compound & symmetry & system & theory & remark & result & lab value \\
\hline
rhombohedral Pd$_{3}$B$_{2}$ & #167 & - & PET-OMAD-S (machine-learned potential) & without LO-TO splitting & highest-frequency Γ mode without LO–TO splitting 587 cm-1 & - \\
trigonal Cs$_{3}$Bi$_{2}$Br$_{9}$ (cesium bismuth bromide) & #164 & -1.5% equibiaxial strain in (0001) & PET-OMat-S (machine-learned potential) & - & mean atomic volume 41.5 Å^3/atom & unstrained Cs3Bi2Br9 (P-3m1): volume 38.79 Å³/atom (diffraction) \\
CuZr2 & C2/m & at 2.5 GPa & PET-MAD-S 1.6 (machine-learned potential) & without LO-TO splitting & highest-frequency Γ mode without LO–TO splitting 236 cm-1 & - \\
tetragonal In$_{2}$GaAlSb$_{4}$ & #121 & - & PET-MAD-S 1.6 (machine-learned potential) & without LO-TO splitting & highest-frequency Γ mode without LO–TO splitting 290 cm-1 & - \\
monoclinic Li$_{2}$Al$_{2}$Se$_{3}$Te & #5 & - & DD-r²SCANH & - & computed band gap 4.21 eV & - \\
tetragonal IrNiCu & #107 & at a pressure of 2.5 GPa & PET-OMat-S (machine-learned potential) & - & lowest q = 0 optical phonon frequency ν$_{opt}$ (minus sign if imaginary) 137.8 cm-1 & - \\
trigonal BaMnWO$_{6}$ & #149 & - & CHGNet 0.3.0 (machine-learned potential) & - & second-order elastic constant C$_{44}$ 25.79 GPa; ν$_{VRH}$ 0.331; polycrystalline P-wave velocity 4.397 km/s; transverse acoustic velocity v$_{T}$ in polycrystalline form 2.211 km/s; θ$_{D}$^el 298.5 K & - \\
Ag2SnSe2Te & Cmc21 & - & mBJ & - & electron band mass 0.12 m₀ & - \\
Ca₂NNiPt & P4/mmm, no. 123 & - & PET-OMat-S (machine-learned potential) & - & heat of formation -0.73 eV/atom & - \\
trigonal SrLaPt$_{2}$Sb$_{2}$ & #164 & - & r2SCAN & - & mean atomic volume 26.5 Å^3/atom & - \\
TiRh4Zn2Mg & P4/mmm & on the lattice of TiRh4Zn2Al & PBEsol+DMFT & - & largest long-lived d-shell local moment in the paramagnetic state 0.030 Bohr magnetons; largest unscreened (instantaneous) d-shell local moment 1.534 Bohr magnetons; effective mass enhancement 1.111 & - \\
orthorhombic Sr$_{2}$Zn$_{4}$InGaGe$_{2}$ & #38 & - & r2SCAN & - & heat of formation -0.42 eV/atom & - \\